[DFT-r2SCAN] TaV4 (R-3m) (remark: doubtful): phonon-limited in-plane resistivity ρab at 300 K = 47.99 micro-ohm cm, phonon-induced electrical resistivity in the c direction at 300 K = 47.55 micro-ohm cm, λep = 1.581, electron mean free path λ (300 K) = 1.244 nm
[rigid-ion Morse (force field)] SiO2 (Ibam), -2.4% biaxial strain in the (010) plane: atomic volume = 11.7 A^3/atom [measured: unstrained SiO2 (P3121): volume 12.56 Å³/atom (diffraction)]
[HISS] NbVW (P-3m1) (remark: doubtful: it relaxed to a cell whose proportions differ from the given one's by over 8%): lowest q = 0 optical phonon frequency ν_opt (minus sign if imaginary) = 128.6 cm^-1
[PBEsol+DMFT] Cu3AlS4 (I-42m), +2.25% uniaxial strain along [001], other dimensions held: max. long-lived d moment (PM state) = 0.037 μ_B, largest instantaneous d-shell moment m_inst = 0.485 μ_B, mass enhancement factor = 1.034